Relaxed structures from a DFT study of interstitial Ti in Sb2S3 (Pnma)

They can include metastable forms and reference structures, such as a clean host or a free molecule. Learned potentials proposed many of the starting structures, and made any amorphous part.

A periodic cell (S36Sb24Ti, charge -1, atomic moments summing to 0.8 μB), relaxed in r2SCAN+rVV10 with forces of up to 0.10 eV/Å left:
61
Lattice="0 0 -11.2231 0 -11.4668 0 -11.522 0 0" pbc="T T T"
Sb -5.796 -6.941 -10.503
Sb -1.969 -6.951 -10.418
Sb -9.682 -6.627 -10.389
S -5.817 -1.425 -10.09
S -1.983 -1.43 -10.124
S -9.544 -9.084 -10.032
S -9.682 -1.417 -9.989
S -5.837 -9.265 -9.647
S -1.9 -9.247 -9.578
Sb -0.106 -2.667 -8.912
Sb -3.899 -2.54 -8.862
S -3.912 -6.287 -8.786
Sb -7.721 -2.582 -8.821
S -7.788 -6.305 -8.746
S -11.464 -6.342 -8.6
Sb -10.174 -9.791 -7.765
S -7.618 -0.596 -7.259
S -3.87 -0.557 -7.313
S -0.242 -0.769 -7.232
Sb -7.818 -8.317 -6.983
Sb -3.838 -8.22 -6.97
Ti -11.238 -7.681 -6.54
S -5.727 -3.467 -6.475
S -9.621 -3.431 -6.509
S -2.021 -3.537 -6.427
S -1.98 -7.015 -5.898
S -5.489 -6.952 -5.699
S -9.266 -6.86 -5.603
Sb -9.649 -1.17 -5.54
Sb -5.763 -1.174 -5.539
Sb -2.048 -1.246 -5.497
S -0.02 -9.548 -4.87
S -3.856 -9.974 -4.714
S -7.689 -9.895 -4.651
Sb -3.926 -4.647 -4.738
Sb -7.728 -4.463 -4.708
Sb -0.07 -4.535 -4.713
S -7.735 -2.151 -3.774
S -0.027 -2.249 -3.771
S -3.902 -2.329 -3.658
Sb -5.726 -8.782 -3.444
Sb -1.983 -8.747 -3.391
Sb -9.575 -8.766 -3.221
S -1.874 -5.217 -2.953
S -9.625 -5.096 -2.965
S -5.862 -5.183 -2.927
S -9.665 -10.961 -2.046
S -5.647 -10.924 -1.966
S -1.964 -10.892 -2.004
Sb -1.971 -3.127 -1.552
Sb -5.754 -3.116 -1.519
Sb -9.605 -3.079 -1.446
S -7.653 -8.073 -1.26
S -0.071 -8.022 -1.276
S -3.825 -7.959 -0.988
Sb -7.494 -10.341 -0.3
Sb -0.022 -10.302 -0.338
S -3.847 -4.241 -0.256
S -7.7 -4.187 -0.2
S 0.001 -4.188 -0.232
Sb -3.77 -10.258 -0.048

A periodic cell (S36Sb24Ti, charge +1, atomic moments summing to 0.8 μB), relaxed in r2SCAN+rVV10 with forces of up to 0.15 eV/Å left:
61
Lattice="0 0 -11.2231 0 -11.4668 0 -11.522 0 0" pbc="T T T"
Sb -9.658 -7.02 -10.579
Sb -5.78 -6.966 -10.485
Sb -2.01 -6.988 -10.438
S -9.642 -1.428 -10.063
S -5.61 -1.259 -10.026
S -2.14 -1.258 -10.042
S -9.643 -9.336 -9.672
S -5.887 -9.343 -9.666
S -1.974 -9.363 -9.526
Ti -3.972 -10.765 -9.206
Sb -3.87 -2.662 -8.907
S -7.698 -6.38 -8.817
S -0.072 -6.335 -8.797
S -3.904 -6.482 -8.744
Sb -7.744 -2.485 -8.722
Sb -0.042 -2.433 -8.738
Sb -3.627 -8.623 -7.272
S -7.65 -0.465 -7.285
S -0.042 -0.441 -7.255
Sb -7.681 -8.375 -7.209
S -3.838 -0.685 -7.237
Sb 0 -8.211 -7.011
S -9.587 -3.338 -6.77
S -5.772 -3.449 -6.516
S -1.87 -3.434 -6.46
S -5.687 -7.381 -6.078
S -9.466 -7.127 -5.964
Sb -9.601 -1.133 -5.597
S -1.42 -6.877 -5.53
Sb -5.825 -1.209 -5.456
Sb -1.778 -1.198 -5.334
Sb -3.812 -4.54 -4.873
Sb -0.021 -4.638 -4.78
S -3.841 -9.973 -4.69
Sb -7.672 -4.614 -4.734
S -7.776 -10.024 -4.638
S -0.036 -9.994 -4.646
S -7.723 -2.301 -3.84
S -3.846 -2.315 -3.794
S -11.473 -2.203 -3.753
Sb -5.804 -8.808 -3.598
Sb -1.896 -8.764 -3.465
Sb -9.631 -8.888 -3.293
S -5.767 -5.214 -3.07
S -9.558 -5.236 -2.969
S -1.875 -5.122 -3.043
S -5.81 -10.996 -2.088
S -1.938 -11.017 -2.061
S -9.675 -11.011 -1.92
Sb -9.572 -3.211 -1.452
Sb -5.755 -3.194 -1.537
Sb -1.864 -3.101 -1.546
S -3.881 -7.999 -1.263
S -7.736 -8.112 -1.133
S -0.065 -8.118 -1.082
Sb -3.877 -10.345 -0.723
S -3.805 -4.246 -0.288
S -7.606 -4.256 -0.191
S -0.005 -4.232 -0.221
Sb -11.492 -10.396 -0.15
Sb -7.737 -10.378 -0.135

A periodic cell (S72Sb48Ti, charge +4), relaxed in r2SCAN+rVV10:
121
Lattice="0 11.4668 -11.2231 0 -11.4668 -11.2231 -11.522 0 -11.2231" pbc="T T T"
Sb -11.47 3.191 -29.678
Sb -9.694 -1.115 -28.152
S -11.448 1.445 -27.111
S -7.668 1.447 -26.979
S -11.487 -2.297 -26.322
S -7.731 -2.278 -26.324
Sb -9.6 2.543 -25.767
S -9.589 -5.211 -25.466
S -9.636 6.254 -25.474
S -9.575 0.491 -24.242
S -5.749 0.512 -24.211
Sb -5.763 -3.201 -23.957
Sb -9.604 -3.191 -23.907
S -11.511 -8.049 -23.44
S -7.698 3.417 -23.445
S -7.659 -4.342 -22.708
S -7.654 7.257 -22.724
Sb -11.435 1.104 -22.53
Sb -3.852 1.19 -22.465
Sb -7.659 1.15 -22.45
Sb -9.517 -6.969 -21.763
Sb -9.691 4.501 -21.767
Sb -5.818 4.581 -21.698
S -5.731 -1.465 -21.436
S -1.97 -1.463 -21.434
S -9.564 -1.508 -21.326
S -9.66 9.951 -21.331
S -9.524 -9.258 -20.772
S -9.688 2.21 -20.78
S -5.787 2.318 -20.693
S -1.907 2.319 -20.689
Sb -7.622 -2.601 -20.152
Sb -3.852 -2.577 -20.145
S -7.571 -6.387 -19.98
S -11.431 -6.263 -19.988
S -7.782 5.203 -19.991
S -3.846 5.259 -19.97
S -3.84 -6.368 -19.873
Sb -11.402 -2.536 -19.866
Sb -7.843 8.919 -19.85
S -7.609 -0.536 -18.642
S -3.852 -0.535 -18.632
S -0.087 -0.539 -18.641
S -7.682 11.025 -18.558
Sb -7.736 3.195 -18.451
Sb -3.847 3.206 -18.511
Sb -7.65 -8.338 -18.316
S -9.663 -3.37 -18.01
S -9.547 8.096 -18.02
S -5.751 -3.466 -17.804
S -1.949 -3.463 -17.807
S -5.789 8.043 -17.771
S -9.544 -7.161 -17.177
S -9.663 4.304 -17.173
S -5.82 4.295 -17.215
S -1.872 4.292 -17.218
S -5.781 -7.149 -17.068
S -1.906 -7.149 -17.066
Sb -5.734 -1.169 -16.875
Sb -1.957 -1.17 -16.869
Sb -9.523 -1.117 -16.927
Sb -5.896 10.249 -16.65
Sb -3.851 -4.497 -16.225
Sb -3.848 6.913 -16.083
S -3.85 1.541 -15.964
Sb -7.618 6.877 -16.035
Sb -7.687 -4.621 -15.9
Sb -0.013 -4.631 -15.897
S -7.761 1.443 -15.886
S -3.844 -9.967 -15.742
S -11.491 -2.277 -15.101
S -7.722 -2.298 -15.077
S -3.849 -2.317 -15.074
S -3.848 9.169 -15.06
Sb -1.894 2.631 -14.752
Sb -5.8 2.628 -14.744
Sb -9.612 2.54 -14.542
Sb -5.766 -8.893 -14.437
Sb -1.928 -8.893 -14.432
S -5.786 -5.223 -14.286
S -1.906 -5.219 -14.281
S -5.782 6.241 -14.33
S -1.914 6.24 -14.337
S -5.818 0.439 -13.336
S -1.872 0.438 -13.346
S -1.944 -10.952 -12.982
S -9.636 0.489 -13.013
Sb -5.832 -3.135 -12.907
Sb -1.882 -3.139 -12.883
Sb -9.619 -3.191 -12.694
Sb -1.936 8.254 -12.735
S -3.842 3.442 -12.546
S -3.845 -8.012 -12.236
S -7.614 3.362 -12.237
S -0.073 3.361 -12.247
Sb -3.84 1.094 -12.037
S -3.846 -4.198 -11.553
S -0.047 -4.213 -11.488
S -3.853 7.097 -11.548
S -0.038 7.122 -11.486
Sb -7.785 1.103 -11.302
Sb -0.04 -10.314 -11.223
Sb -1.872 -6.882 -10.47
Sb -5.684 4.424 -10.4
Sb -1.999 4.421 -10.403
S -5.534 -1.199 -10.145
S -2.126 -1.221 -10.129
S -5.674 2.072 -9.457
S -2.011 2.073 -9.457
Ti -3.851 0.446 -9.322
Sb -3.847 -2.734 -9.209
Sb -0.076 8.863 -8.932
S -0.111 5.074 -8.759
S -3.847 -0.566 -7.297
S -0.002 -0.438 -7.326
Sb -0.037 3.13 -7.089
Sb -3.842 3.152 -6.931
S -1.914 -3.422 -6.551
Sb -1.801 -1.216 -5.432
Sb -0.065 -4.585 -4.82
S -0.021 1.445 -4.527

A periodic cell (S72Sb48Ti, charge +2, atomic moments summing to 1.4 μB), relaxed in r2SCAN+rVV10:
121
Lattice="0 11.4668 -11.2231 0 -11.4668 -11.2231 -11.522 0 -11.2231" pbc="T T T"
Sb -11.468 3.21 -29.678
Sb -9.633 -1.158 -28.082
Sb -11.511 -4.555 -27.285
S -11.461 1.482 -27.123
S -7.686 1.456 -26.999
S -7.708 -2.304 -26.29
Sb -9.597 2.582 -25.785
S -9.631 -5.213 -25.515
S -9.581 6.256 -25.511
S -9.615 0.534 -24.257
S -5.758 0.518 -24.242
Sb -9.624 -3.194 -23.991
Sb -5.772 -3.221 -23.983
S -7.695 3.435 -23.483
S -7.697 -4.31 -22.731
S -11.514 7.161 -22.732
S -7.637 7.248 -22.724
Sb -11.447 1.175 -22.511
Sb -7.655 1.162 -22.5
Sb -3.85 1.174 -22.48
Sb -9.561 -6.918 -21.771
Sb -9.657 4.548 -21.768
Sb -5.792 4.574 -21.74
S -5.767 -1.453 -21.404
S -9.623 -1.426 -21.367
S -1.922 -1.448 -21.406
S -9.585 10.041 -21.368
S -9.546 -9.221 -20.809
S -9.674 2.247 -20.802
S -5.784 2.306 -20.734
S -1.91 2.306 -20.737
Sb -3.842 -2.551 -20.137
Sb -7.687 -2.545 -20.129
Sb -11.52 8.926 -20.135
S -11.458 -6.262 -20.011
S -7.632 -6.323 -19.997
S -7.758 5.208 -20.011
S -3.844 5.235 -19.997
Sb -7.684 9.001 -20.036
S -3.85 -6.275 -19.913
S -7.673 -0.511 -18.618
S -3.84 -0.513 -18.631
S -0.01 -0.511 -18.617
Sb -7.744 3.212 -18.456
Sb -3.845 3.188 -18.522
S -7.673 11.002 -18.546
Sb -7.654 -8.309 -18.394
S -9.629 -3.415 -17.867
S -9.576 8.053 -17.873
S -5.767 -3.429 -17.845
S -1.918 -3.43 -17.844
S -5.787 8.019 -17.772
S -9.574 -7.134 -17.187
S -9.639 4.335 -17.186
S -5.801 4.301 -17.244
S -1.889 4.301 -17.245
S -1.901 -7.151 -17.12
S -5.801 -7.149 -17.116
Sb -9.563 -1.156 -16.859
Sb -5.75 -1.154 -16.879
Sb -1.922 -1.156 -16.873
Sb -5.825 10.26 -16.717
Sb -7.699 -4.555 -16.057
Sb -3.84 -4.536 -16.129
Sb -7.681 6.888 -16.057
S -3.846 1.561 -15.975
Sb -3.837 6.89 -16.04
S -7.754 1.484 -15.9
S -3.85 -10.002 -15.789
S -11.498 -2.305 -15.064
S -7.679 -2.285 -15.081
S -3.842 -2.293 -15.104
S -0.002 -2.283 -15.087
S -3.843 9.155 -15.048
Sb -5.803 2.656 -14.761
Sb -1.891 2.657 -14.761
Sb -9.623 2.585 -14.562
Sb -5.763 -8.902 -14.514
Sb -1.939 -8.901 -14.511
S -5.758 -5.198 -14.328
S -1.925 -5.202 -14.332
S -5.778 6.232 -14.315
S -1.909 6.234 -14.314
S -5.813 0.474 -13.365
S -1.883 0.48 -13.361
S -1.944 -10.95 -13.021
S -9.604 0.533 -13.038
Sb -5.762 -3.17 -12.861
Sb -1.925 -3.172 -12.866
Sb -9.585 -3.191 -12.764
Sb -1.92 8.248 -12.758
S -3.844 3.464 -12.504
S -0.002 -8.033 -12.267
S -7.627 3.416 -12.273
S -0.07 3.417 -12.27
S -3.85 -8.023 -12.246
Sb -3.851 1.096 -12.036
S -3.84 -4.242 -11.533
S -0.048 -4.218 -11.502
S -3.845 7.137 -11.519
Sb -0.045 -10.305 -11.284
Sb -7.772 1.173 -11.291
Sb -1.899 -6.891 -10.517
Sb -5.724 4.467 -10.444
Sb -1.974 4.475 -10.439
S -5.594 -1.291 -10.099
S -2.087 -1.288 -10.102
Ti -3.848 0.497 -9.42
S -5.736 2.202 -9.376
S -1.967 2.21 -9.37
Sb -3.84 -2.699 -8.944
Sb -0.004 -2.46 -8.822
S -0.065 5.15 -8.77
S -3.841 -0.666 -7.276
S -0.008 -0.463 -7.32
Sb -0.037 3.162 -7.171
Sb -3.851 3.211 -7.097
S -1.899 -3.448 -6.543
Sb -1.85 -1.206 -5.491
Sb -0.001 -4.579 -4.837
S -0.015 1.462 -4.553

A periodic cell (S72Sb48Ti), relaxed in r2SCAN+rVV10:
121
Lattice="0 11.4668 -11.2231 0 -11.4668 -11.2231 -11.522 0 -11.2231" pbc="T T T"
Sb -10.272 1.699 -30.254
Ti -11.298 3.845 -28.983
Sb -9.619 -1.263 -28.056
S -11.426 1.94 -27.346
S -7.684 1.561 -27.124
S -7.694 -2.303 -26.371
S -11.508 -2.344 -26.3
Sb -9.538 2.699 -25.657
S -9.575 -5.237 -25.558
S -9.627 6.371 -25.504
S -9.583 0.555 -24.405
S -5.74 0.589 -24.354
Sb -9.585 -3.196 -24.071
Sb -5.749 -3.161 -24.085
S -11.471 3.472 -23.589
S -7.663 3.481 -23.557
Sb -11.504 -10.347 -22.788
S -11.494 -4.24 -22.761
S -7.644 -4.239 -22.779
S -7.732 7.26 -22.732
Sb -11.473 1.204 -22.599
Sb -7.572 1.192 -22.618
Sb -3.775 1.173 -22.533
Sb -9.569 4.568 -21.763
Sb -5.72 4.584 -21.742
Sb -9.597 -6.607 -21.62
S -9.572 -1.391 -21.412
S -5.751 -1.401 -21.411
S -1.936 -1.449 -21.416
S -9.535 -9.077 -21.272
S -9.669 10.039 -21.318
S -1.853 2.191 -20.857
S -9.591 2.301 -20.807
S -5.742 2.276 -20.839
Sb -11.496 -2.51 -20.181
Sb -7.67 -2.512 -20.159
Sb -7.682 8.899 -20.153
Sb -3.862 -2.526 -20.146
S -7.694 -6.311 -20.009
S -3.89 -6.293 -20.042
S -7.647 5.213 -20.022
S -3.775 5.16 -20.049
S -11.387 -6.399 -19.858
S -11.52 -0.486 -18.647
S -7.642 -0.503 -18.61
S -3.83 -0.54 -18.586
S -7.647 10.898 -18.609
S -0.198 -0.803 -18.512
Sb -11.489 3.168 -18.483
Sb -7.658 3.171 -18.492
Sb -3.775 3.154 -18.414
Sb -7.85 -8.374 -18.185
S -9.599 7.975 -17.866
S -5.737 8.008 -17.876
S -9.588 -3.38 -17.829
S -5.744 -3.419 -17.792
S -2.02 -3.547 -17.736
S -9.583 4.318 -17.286
S -5.729 4.316 -17.292
S -1.847 -7.129 -17.244
S -1.993 4.443 -17.218
S -5.46 -7.026 -17.004
S -9.301 -6.833 -16.916
Sb -9.608 -1.108 -16.874
Sb -5.73 10.3 -16.926
Sb -2.022 -1.26 -16.775
Sb -5.778 -1.142 -16.827
Sb -0.06 -4.618 -16.059
Sb -7.697 6.891 -16.122
Sb -3.855 6.938 -16.118
Sb -3.924 -4.595 -16.032
Sb -7.696 -4.439 -15.997
S -3.868 -10.025 -15.931
S -7.644 1.534 -15.931
S -3.773 1.542 -15.919
S -3.821 9.192 -15.108
S -3.901 -2.308 -14.971
S -7.695 -2.156 -15.033
Sb -5.68 -8.807 -14.724
Sb -1.876 -8.867 -14.579
Sb -9.587 2.604 -14.612
Sb -5.769 2.635 -14.614
Sb -1.969 2.655 -14.553
S -5.768 6.271 -14.355
S -1.892 -5.254 -14.285
S -1.893 6.304 -14.347
S -5.848 -5.208 -14.233
S -9.583 0.48 -13.263
S -1.977 -10.975 -13.188
S -5.659 0.508 -13.231
S -1.8 0.559 -13.206
Sb -1.923 -3.181 -12.837
Sb -9.621 -3.088 -12.761
Sb -5.758 -3.142 -12.81
Sb -1.952 8.327 -12.832
S -0.047 -8.087 -12.549
S -7.626 3.372 -12.497
S -3.801 3.434 -12.408
S -3.773 -7.992 -12.269
S -3.852 7.207 -11.582
S -0.022 7.227 -11.552
S -3.828 -4.257 -11.545
Sb -7.537 1.092 -11.549
Sb -3.775 1.192 -11.362
Sb -1.918 -7.01 -10.556
Sb -5.794 4.524 -10.538
Sb -1.939 4.59 -10.497
S -5.759 -1.428 -10.195
S -1.896 -1.406 -10.221
S -5.743 2.197 -9.716
S -1.909 2.271 -9.651
Sb -3.819 -2.527 -8.974
Sb -0.056 8.788 -8.993
S -0.019 5.199 -8.806
S -3.833 -0.512 -7.439
Sb -3.821 3.205 -7.083
S -1.902 -3.417 -6.622
Sb -1.91 -1.126 -5.675
Sb -0.01 -4.463 -4.844
S -0.019 1.525 -4.694
S -0.009 -2.201 -3.884

A periodic cell (S72Sb48Ti, charge -2), relaxed in r2SCAN+rVV10:
121
Lattice="0 11.4668 -11.2231 0 -11.4668 -11.2231 -11.522 0 -11.2231" pbc="T T T"
Sb -10.94 2.283 -29.195
Sb -9.567 -1.109 -28.166
Sb -11.52 -4.589 -27.238
S -7.632 1.506 -26.9
S -7.625 -2.302 -26.32
S -9.558 -5.182 -25.513
Sb -9.481 2.63 -25.532
S -9.616 6.218 -25.52
S -9.639 0.517 -24.213
S -5.764 0.474 -24.168
Sb -5.772 -3.226 -24.031
Sb -9.559 -3.139 -24.004
S -7.696 3.397 -23.494
S -11.467 3.476 -23.361
S -11.462 -4.238 -22.788
S -7.675 -4.298 -22.741
S -7.685 7.174 -22.732
Sb -7.683 1.162 -22.422
Sb -3.832 1.138 -22.338
Sb -9.56 4.535 -21.589
Sb -9.781 -6.878 -21.511
Sb -5.574 4.59 -21.508
S -1.921 -1.639 -21.369
S -9.583 -1.45 -21.36
S -5.732 -1.515 -21.365
S -9.634 9.957 -21.364
S -9.571 -9.202 -20.714
S -5.785 2.263 -20.722
S -9.543 2.282 -20.634
S -1.92 1.635 -20.411
Sb -3.873 -2.721 -20.137
Sb -11.521 -2.563 -20.125
Sb -7.688 -2.581 -20.095
Sb -11.491 8.748 -20.138
Sb -7.675 8.885 -20.098
S -3.843 -6.282 -19.892
S -11.505 5.189 -19.891
S -7.741 -6.265 -19.829
S -7.608 5.197 -19.836
S -3.742 5.223 -19.774
Ti -1.917 3.536 -19.178
S -3.826 -0.674 -18.6
S -0.016 -0.676 -18.601
S -7.665 -0.519 -18.622
S -7.699 10.946 -18.621
Sb -11.506 3.175 -18.361
Sb -7.681 -8.271 -18.252
Sb -7.672 3.189 -18.252
Sb -4.425 2.284 -17.977
S -9.615 -3.438 -17.852
S -5.753 8.028 -17.853
S -5.78 -3.454 -17.802
S -1.923 -3.529 -17.772
S -9.585 8.015 -17.803
S -9.613 -7.199 -17.091
S -5.694 -7.174 -17.062
S -1.909 -7.202 -17.108
S -9.659 4.298 -17.066
S -5.746 4.27 -17.09
Sb -5.794 -1.118 -16.937
S -1.924 4.419 -16.886
Sb -1.917 -1.274 -16.766
Sb -9.651 -1.208 -16.79
Sb -5.708 10.255 -16.782
Sb -7.707 -4.572 -16.061
Sb -3.82 6.842 -16.088
Sb -7.687 6.901 -16.077
Sb -3.867 -4.592 -16.02
S -3.806 -10.077 -15.725
S -7.72 1.515 -15.678
S -3.768 1.508 -15.674
S -0.082 1.506 -15.674
S -11.51 -2.302 -15.101
S -7.739 -2.304 -15.094
S -3.853 9.171 -15.104
S -3.838 -2.318 -15.043
S -0.013 -2.316 -15.036
Sb -1.921 3.053 -14.804
Sb -5.689 -8.955 -14.403
Sb -1.916 -9.002 -14.424
Sb -9.666 2.519 -14.408
S -5.811 -5.179 -14.287
S -1.925 -5.233 -14.27
Sb -5.868 2.633 -14.308
S -5.754 6.215 -14.303
S -1.925 6.325 -14.296
S -5.725 0.519 -12.99
S -1.921 0.625 -12.971
S -1.913 -10.994 -12.901
S -9.588 0.486 -12.94
Sb -9.587 -3.222 -12.806
Sb -1.919 -3.151 -12.823
Sb -5.807 -3.134 -12.775
Sb -1.925 8.32 -12.703
S -7.668 3.411 -12.26
S -3.768 -8.062 -12.067
S -0.064 -8.053 -12.053
S -3.886 3.481 -12.13
S -3.903 -4.236 -11.562
S -3.835 7.138 -11.527
S -0.005 7.144 -11.532
Sb -3.763 1.156 -11.272
Sb -0.08 1.151 -11.28
Sb -7.668 1.173 -11.199
Sb -0.001 -10.325 -11.106
Sb -1.911 4.533 -10.459
Sb -1.917 -6.577 -10.362
Sb -5.801 4.543 -10.363
S -1.921 -1.465 -10.163
S -5.779 -1.447 -10.133
S -1.921 2.281 -9.459
S -5.805 2.292 -9.403
Sb -3.84 -2.563 -8.904
S -0.103 -6.237 -8.551
S -3.821 -0.545 -7.372
S -0.017 -0.545 -7.374
Sb -3.839 3.177 -7.134
S -1.919 -3.476 -6.602
Sb -1.923 -1.189 -5.621
Sb -0.047 -4.624 -4.872
S -0.019 1.393 -4.506

A periodic cell (S72Sb48Ti, charge -4), relaxed in r2SCAN+rVV10:
121
Lattice="0 11.4668 -11.2231 0 -11.4668 -11.2231 -11.522 0 -11.2231" pbc="T T T"
Sb -10.982 2.26 -29.124
Sb -9.573 -1.027 -28.208
S -7.63 1.508 -26.849
S -7.616 -2.303 -26.266
S -9.558 -5.184 -25.492
Sb -9.514 2.625 -25.483
S -9.608 6.235 -25.539
S -9.667 0.508 -24.175
S -5.729 0.451 -24.153
Sb -5.752 -3.208 -24.07
Sb -9.557 -3.129 -24.002
S -7.688 3.364 -23.485
S -11.51 3.46 -23.351
S -11.506 -7.877 -23.139
S -11.481 -4.225 -22.793
S -11.499 7.121 -22.775
S -7.665 -4.281 -22.736
S -7.686 7.163 -22.735
Sb -7.667 1.141 -22.418
Sb -11.481 -10.187 -22.299
Sb -3.761 1.152 -22.347
Sb -5.539 4.552 -21.557
Sb -9.627 4.531 -21.518
Sb -9.736 -6.818 -21.384
Sb -5.849 -6.789 -21.371
S -1.883 -1.65 -21.367
S -9.603 -1.492 -21.355
S -5.701 -1.546 -21.377
S -9.634 9.927 -21.358
S -9.556 2.235 -20.656
S -5.776 2.236 -20.733
S -9.64 -9.079 -20.441
S -1.912 1.675 -20.409
Sb -3.838 -2.749 -20.166
Sb -7.677 -2.635 -20.135
Sb -11.471 8.718 -20.096
Sb -7.689 8.895 -20.055
S -11.448 5.163 -19.807
S -7.625 5.191 -19.848
S -3.668 -6.193 -19.703
S -3.833 5.195 -19.734
S -7.716 -6.158 -19.606
Ti -1.962 3.574 -19.133
S -7.644 -0.561 -18.689
S -3.787 -0.699 -18.632
S -0.005 -0.668 -18.625
S -7.697 10.98 -18.627
Sb -7.663 3.135 -18.383
Sb -7.675 -8.263 -18.194
Sb -11.505 3.092 -18.216
S -9.603 -3.477 -17.898
Sb -4.379 2.215 -17.936
S -5.757 -3.471 -17.837
S -1.906 -3.525 -17.758
S -5.75 8.044 -17.835
S -9.584 8.059 -17.795
S -9.662 -7.232 -17.023
S -5.647 -7.209 -16.976
S -1.778 -7.182 -16.974
Sb -5.777 -1.11 -17.008
S -9.549 4.236 -17.035
S -5.819 4.186 -17.044
Sb -9.608 -1.253 -16.815
S -1.978 4.42 -16.829
Sb -1.931 -1.261 -16.733
Sb -5.652 10.248 -16.732
Sb -7.733 -4.589 -16.074
Sb -3.794 6.849 -16.095
Sb -3.899 -4.578 -16.037
Sb -0.041 -4.576 -16.009
Sb -7.687 6.904 -16.028
S -7.735 1.274 -15.917
S -3.82 -10.096 -15.673
S -3.709 1.389 -15.711
S -0.127 1.519 -15.552
S -11.489 -2.297 -15.165
S -7.735 -2.3 -15.152
S -3.839 -2.295 -15.064
S -3.864 9.165 -15.068
S -0.021 -2.308 -15.002
Sb -2.042 2.985 -14.758
Sb -1.832 -9.006 -14.596
Sb -9.251 2.726 -14.563
Sb -6.308 2.814 -14.541
Sb -5.691 -8.952 -14.357
S -1.938 -5.218 -14.269
S -5.819 -5.138 -14.294
S -5.755 6.202 -14.293
S -1.907 6.356 -14.312
S -1.778 -10.923 -12.853
S -2.053 0.651 -12.913
S -5.921 0.751 -12.892
Sb -9.578 -3.222 -12.796
Sb -1.929 -3.136 -12.831
S -9.42 0.721 -12.844
Sb -5.821 -3.109 -12.74
Sb -1.887 8.344 -12.694
S -3.726 -8.034 -12.033
S -3.958 3.614 -11.989
S -7.686 3.647 -11.72
S -3.926 -4.236 -11.565
S -3.786 7.144 -11.552
Sb -3.87 1.265 -11.251
Sb -0.133 1.168 -11.239
Sb -7.683 1.237 -11.081
Sb -1.981 4.553 -10.375
Sb -1.888 -6.511 -10.289
S -1.941 -1.484 -10.165
S -5.794 -1.456 -10.128
S -1.928 2.28 -9.418
S -5.691 2.454 -9.1
Sb -3.86 -2.555 -8.874
Sb -0.035 -2.64 -8.935
S -0.231 -6.18 -8.4
S -0.025 -0.591 -7.421
S -3.839 -0.524 -7.372
Sb -3.831 3.176 -7.138
S -1.931 -3.5 -6.604
Sb -1.818 -1.121 -5.636
Sb -0.091 -4.645 -4.945
S -0.21 1.254 -4.725

A periodic cell (S72Sb48Ti, charge -3, atomic moments summing to 0.8 μB), relaxed in r2SCAN+rVV10:
121
Lattice="0 11.4668 -11.2231 0 -11.4668 -11.2231 -11.522 0 -11.2231" pbc="T T T"
S -11.37 -0.578 -29.834
Sb -9.559 -1.053 -27.934
S -7.72 1.481 -26.989
S -7.556 -2.199 -26.352
Sb -9.629 2.605 -25.705
S -9.723 6.364 -25.674
S -9.488 -5.211 -25.543
S -9.63 0.527 -24.259
S -5.739 0.496 -24.273
Sb -9.553 -3.241 -23.913
Sb -5.398 -3.015 -23.934
S -7.693 3.408 -23.525
S -11.439 7.065 -22.912
Sb -11.477 -10.318 -22.488
S -7.906 -4.428 -22.539
Sb -7.719 1.149 -22.499
Sb -3.849 1.156 -22.53
S -9.66 10.137 -21.913
Sb -9.616 4.486 -21.783
Sb -9.514 -6.851 -21.697
Sb -5.75 4.648 -21.597
S -5.679 -1.513 -21.493
S -1.943 -1.523 -21.511
S -9.481 -1.433 -21.522
S -9.596 2.207 -20.783
S -9.618 -9.209 -20.728
S -5.759 2.3 -20.742
S -1.923 2.302 -20.742
Sb -7.2 8.009 -20.66
Sb -7.67 -2.678 -20.358
Sb -3.754 -2.629 -20.209
S -7.704 -6.32 -19.912
S -3.818 -6.297 -19.869
S -11.458 5.071 -19.917
S -7.708 5.093 -19.93
S -3.861 5.226 -19.943
Ti -9.661 9.399 -19.75
S -11.394 -0.436 -18.838
S -7.593 -0.559 -18.732
S -3.738 -0.559 -18.699
S -8.029 10.961 -18.677
Sb -3.85 3.165 -18.478
Sb -0.02 3.178 -18.468
Sb -7.724 -8.367 -18.405
Sb -7.663 3.044 -18.396
Sb -11.501 3.049 -18.329
S -5.884 8.084 -18.01
S -5.708 -3.499 -17.89
S -9.622 -3.423 -17.937
S -1.9 -3.526 -17.774
S -9.623 8.061 -17.705
S -9.633 -7.208 -17.18
S -5.777 -7.237 -17.186
S -1.881 -7.243 -17.166
S -9.571 4.239 -17.184
S -5.786 4.231 -17.188
S -1.955 4.274 -17.198
Sb -5.865 10.371 -17.138
Sb -5.794 -1.197 -17.01
Sb -1.78 -1.191 -17.02
Sb -9.649 -1.127 -17.017
Sb -3.846 6.963 -16.271
Sb -3.86 -4.581 -16.153
Sb -7.78 -4.544 -16.149
Sb -7.579 6.988 -16.051
Sb -0.001 -4.598 -15.996
S -3.838 -10.019 -15.811
S -3.849 1.433 -15.813
S -11.471 1.468 -15.787
S -7.668 1.455 -15.792
S -0.045 1.487 -15.773
S -3.83 9.351 -15.565
S -7.677 -2.26 -15.226
S -3.867 -2.375 -15.056
S -0.038 -2.348 -15.014
Sb -9.581 2.649 -14.587
Sb -1.954 2.576 -14.568
Sb -5.761 -8.93 -14.525
Sb -1.934 -8.921 -14.488
Sb -5.735 2.548 -14.539
S -2.079 6.475 -14.455
S -5.845 -5.239 -14.403
S -5.554 6.409 -14.432
S -1.938 -5.286 -14.318
Sb -5.706 -3.141 -13.059
S -9.587 0.636 -13.062
S -1.918 -10.98 -13.045
S -5.77 0.529 -13.024
S -1.969 0.558 -13.026
Sb -1.909 -3.195 -12.904
Sb -9.719 -2.961 -12.797
Sb -2.449 8.54 -12.825
S -3.826 -8.048 -12.3
S -0.028 -8.017 -12.279
S -3.867 3.44 -12.181
S -0.017 3.419 -12.237
S -7.652 3.466 -12.196
S -7.791 -4.28 -11.78
S -3.89 -4.257 -11.645
S -0.034 -4.31 -11.579
S -3.827 7.005 -11.39
Sb -0.035 1.141 -11.263
Sb -7.73 1.129 -11.242
Sb -3.859 1.155 -11.24
Sb -1.845 -6.931 -10.566
Sb -5.753 4.508 -10.485
S -5.869 -1.465 -10.294
S -1.889 -1.455 -10.294
Sb -1.932 4.597 -10.339
S -5.762 2.262 -9.45
S -1.921 2.254 -9.473
Sb -0.504 7.942 -9.449
Sb -3.919 -2.552 -9.16
Sb -0.014 -2.539 -8.961
S -0.022 -6.251 -8.74
S -3.953 -0.458 -7.664
Sb -3.842 3.103 -7.185
S -1.875 -3.298 -6.958
Sb -2.024 -1.068 -5.904
Sb -0.068 -4.437 -4.917
S -0.108 -2.118 -4.103
